Calculated properties

Crystal	Space group	Method	Remark	Result	observed
Zr2TiGa2	P4/mbm	r²SCAN+SOC	-	density of states within about 0.2 eV of the Fermi energy 0.450 states/eV per atom; largest atomic spin magnetic moment 1.131 Bohr magnetons; magnitude of the largest atomic orbital magnetic moment 0.028 Bohr magnetons	-
LiFeW2O8	C2/c	DFT-r2SCAN	not the ground state	unit-cell parameter a 9.287 Å; b 11.46 Å; cell length c 4.891 Å	a = 9.269, b = 11.396, c = 4.894 Å (monoclinic wolframite-type double tungstate, 30 K, neutron powder diffraction, on the paper's own axes)
ordered PbSe0.5Te0.5	Imma	DFT-PBEsol	-	formation enthalpy -0.48 eV/atom	-
Ba2Sn3PbTe6	Cm	BLYP	doubtful: it includes the strain energy of another functional's geometry	formation enthalpy -0.86 eV/atom	-